Simulation summary

With AM05, we obtain for Ca4RhSn3 in Pmm2 a near-Fermi-level density of states (DOS, window half-width ≈ 0.2 eV) of 0.563 states/eV per atom. Calculations on Mo2ZnMgO8 in P2 with r²SCAN+rVV10 (remark: doubtful: it includes the strain energy of another functional's geometry) yield a formation enthalpy of -2.33 eV atom⁻¹. In experiments on unstrained PtCo (P4/mmm), the volume is 13.34 Å³/atom (diffraction). Calculations on PtCo in P-3m1 (+1% biaxial strain in the (0001) plane) with EAM (force field) yield a cell volume per atom of 13.1 Å3/atom. With r2SCAN meta-GGA, we obtain for Al2Co2AuFeTi2 in P-4m2 (remark: not the ground state; doubtful: the cell isn't fully relaxed) a near-Fermi-level density of states (DOS, window half-width ≈ 0.2 eV) of 0.438 states/eV per atom, an electron spin polarization in an energy window around EF of 58.25 % and a maximum local spin moment of 1.447 μB.